Computed values

We ran HSE06 on BiTeCl [P3m1] and found that its theoretical minimum direct band gap is 1.89 eV, its theoretical Eg (with SOC) is 0.80 eV and its theoretical minimum direct band gap with spin-orbit coupling is 0.83 eV. Experimentally, BiTeCl (P63mc) has a band gap of 0.77 eV (an absorption edge that doping may raise slightly, at 5 K, by infrared transmission, on thin flakes).